In experiments on Fe (Im-3m), the volume is 11.78 Å³/atom (diffraction). Within MEAM (force field), ε-Fe is found to have a cell volume per atom of 11.8 Å3/atom.